HSE06 hybrid DFT gives S substituting for P (next to 1 Al, 1 Ga and 2 In) in In3Ga3Al2P8 in Pmm2 (1 in 16) a calculated maximum gap around the Fermi energy of 1.793 eV and a calculated occupied-unoccupied gap of 0.000 eV. r2SCAN meta-GGA gives silicon-site boron (site 2 of 2) in PdSi3P4 in #121 (1 out of 12) a calculated maximum gap around the Fermi energy of 0.415 eV and a calculated occupied-unoccupied gap of 0.000 eV. HSE06 hybrid DFT predicts that indium-site zinc in Ga3InP4 in #38 (1 out of 4) has a calculated maximum gap around the Fermi energy of 1.853 eV and a calculated occupied-unoccupied gap of 0.000 eV. DFT-LDA predicts that a neutral tellurium vacancy defect (site 5 of 5) in Sb6STe8 in #8 (30-atom simulation cell) has a calculated maximum gap around the Fermi energy of 0.325 eV and a calculated occupied-unoccupied gap of 0.325 eV. In experiments on undoped SnZnO3 (R3c), the band gap is 3.4 eV. LC-ωPBE predicts that tin-site vanadium in LN-type SnZnO3 (1 out of 8) (remark: doubtful: the run may have ended in a false, metastable or unconverged electronic or spin state) has a calculated maximum gap around the Fermi energy of 2.266 eV and a calculated occupied-unoccupied gap of 0.000 eV. DD-r²SCANH gives a neutral tin vacancy defect in SnPdSe3 in #12 (30-atom simulation cell) (remark: doubtful) a calculated maximum gap around the Fermi energy of 0.713 eV, a calculated occupied-unoccupied gap of 0.713 eV and a total spin moment ms of the cell of 2 Bohr magnetons. vdW-DF-cx gives K substituting for Rb (16-fold site) in Rb4Au2O in P-1 (1 in 20) a calculated maximum gap around the Fermi energy of 0.635 eV and a calculated occupied-unoccupied gap of 0.635 eV. r2SCAN meta-GGA predicts that neutral calcium on the indium site in AlInCaS4 in #63 (28-atom simulation cell) has a calculated maximum gap around the Fermi energy of 2.034 eV and a calculated occupied-unoccupied gap of 0.000 eV. r²SCAN+rVV10 gives rubidium-site barium in CuRbO in #139 (1 out of 12) (remark: doubtful: the moment doesn't fit the electron count, so bands are partly filled on this k-mesh) a calculated maximum gap around the Fermi energy of 1.411 eV and a calculated occupied-unoccupied gap of 0.000 eV. HSE06 hybrid DFT gives Hg3Cd3MgS7 in #8 a calculated maximum gap around the Fermi energy of 1.438 eV and a calculated occupied-unoccupied gap of 1.438 eV. revPBE0 gives oxygen-site sulfur (site 1 of 3) in Hf3Ba2O8 in #12 (1 out of 16) a calculated maximum gap around the Fermi energy of 6.043 eV and a calculated occupied-unoccupied gap of 6.043 eV. DFT (PBEsol) gives indium-site silicon in InLiFr2Cl6 in #225 (1 out of 4) (remark: doubtful: the moment doesn't fit the electron count, so bands are partly filled on this k-mesh) a calculated maximum gap around the Fermi energy of 2.335 eV and a calculated occupied-unoccupied gap of 0.000 eV. Measurements on undoped TiSrO3 (perovskite, I4/mcm) find a band gap of 3.22 eV (single crystal, 8 K, photoluminescence). HSE06 hybrid DFT predicts that strontium-site scandium in tetragonal TiSrO3 (1 out of 8) has a calculated maximum gap around the Fermi energy of 3.716 eV and a calculated occupied-unoccupied gap of 0.000 eV. DFT (PBEsol) gives tungsten-site copper in monoclinic WZnO4 (1 out of 4) a calculated maximum gap around the Fermi energy of 2.206 eV and a calculated occupied-unoccupied gap of 0.000 eV. DD-RSH-CAM gives copper-site lithium in CuSr2F6 in #64 (1 out of 4) (remark: doubtful) a calculated maximum gap around the Fermi energy of 5.763 eV. r²SCAN+rVV10 predicts that antimony-site bismuth in NiBa3Sb2O9 in #164 (1 out of 4) has a calculated maximum gap around the Fermi energy of 0.751 eV and a calculated occupied-unoccupied gap of 0.751 eV. HSE06 hybrid DFT gives Ga6AlInSb8 in #6 (near configuration) a calculated maximum gap around the Fermi energy of 0.776 eV, a calculated occupied-unoccupied gap of 0.776 eV and a pair binding energy (negative = bound) of 0.002 eV. r²SCANh predicts that Cu2As2ClF9 in #1 (near configuration) (remark: not the ground state; doubtful) has a calculated maximum gap around the Fermi energy of 2.975 eV. DFT (PBEsol) gives a neutral francium vacancy defect in Fr2AsCl5 in #107 (32-atom simulation cell) (remark: doubtful: the moment doesn't fit the electron count, so bands are partly filled on this k-mesh) a calculated maximum gap around the Fermi energy of 3.020 eV and a calculated occupied-unoccupied gap of 0.000 eV. As measured, undoped SiC (cubic 3C zincblende, F-43m) has a band gap of 2.4 eV. r2SCAN meta-GGA predicts that silicon-site rhenium in beta-SiC (1 out of 27) (remark: doubtful: the moment doesn't fit the electron count, so bands are partly filled on this k-mesh) has a calculated maximum gap around the Fermi energy of 0.442 eV and a calculated occupied-unoccupied gap of 0.000 eV. In the lab, undoped MgSiO3 (enstatite, Pbca) shows a band gap of 8.8 eV (300 K, normal-incidence specular reflectance). HSE06 hybrid DFT gives Cr substituting for Si in MgSiO3 post-perovskite in Cmcm (8.33% Cr) a calculated maximum gap around the Fermi energy of 2.664 eV, a calculated occupied-unoccupied gap of 2.664 eV, a total spin moment ms of the cell of 2 Bohr magnetons and a largest on-site spin moment of 1.800 Bohr magnetons. Experiment gives InPO4 (orthorhombic, Cmcm) a band gap of 4.5 eV. HSE06 hybrid DFT gives InPO4 in #141 a calculated maximum gap around the Fermi energy of 5.134 eV and a calculated occupied-unoccupied gap of 5.134 eV. DD-RSH-CAM predicts that HfZrSSe3 in P3m1 has a calculated maximum gap around the Fermi energy of 1.001 eV and a calculated occupied-unoccupied gap of 1.001 eV. M05-2X predicts that aluminum-site nickel in Al2ZnO4 spinel in #227 (1 out of 16) (remark: doubtful: the run may have ended in a false, metastable or unconverged electronic or spin state) has a calculated maximum gap around the Fermi energy of 5.824 eV and a calculated occupied-unoccupied gap of 0.000 eV. HSE06 hybrid DFT gives Zn5Hg2MgS8 in #156 a calculated maximum gap around the Fermi energy of 1.725 eV and a calculated occupied-unoccupied gap of 1.725 eV. r2SCAN meta-GGA gives neutral tellurium on the mercury site (next to 4 S) in Hg2Cd3S4Te in #44 (30-atom simulation cell) a calculated maximum gap around the Fermi energy of 0.469 eV and a calculated occupied-unoccupied gap of 0.469 eV. HSE06 hybrid DFT gives a neutral rubidium vacancy defect in RbGeF2Cl in #11 (40-atom simulation cell) a calculated maximum gap around the Fermi energy of 4.339 eV and a calculated occupied-unoccupied gap of 0.000 eV. optB88-vdW gives a neutral oxygen vacancy defect (site 2 of 7) in InLiP2O7 in #4 (44-atom simulation cell) a calculated maximum gap around the Fermi energy of 3.808 eV and a calculated occupied-unoccupied gap of 3.808 eV. TASK predicts that NiCuSrF6 in #5 has a calculated maximum gap around the Fermi energy of 1.990 eV and a calculated occupied-unoccupied gap of 0.899 eV. B3LYP gives tin-site bismuth in Sn2Rb2O3 in #166 (doped with 12.5% bismuth) a calculated maximum gap around the Fermi energy of 1.262 eV and a calculated occupied-unoccupied gap of 0.000 eV. HSE06 hybrid DFT gives bromine-site iodine in BaH2O7Br2 in #15 (1 out of 4) a calculated maximum gap around the Fermi energy of 5.807 eV and a calculated occupied-unoccupied gap of 5.807 eV. HSE06 hybrid DFT predicts that a neutral oxygen vacancy defect (site 10 of 14) in α-Y2Si2O7 (44-atom simulation cell) has a calculated maximum gap around the Fermi energy of 4.762 eV and a calculated occupied-unoccupied gap of 4.762 eV.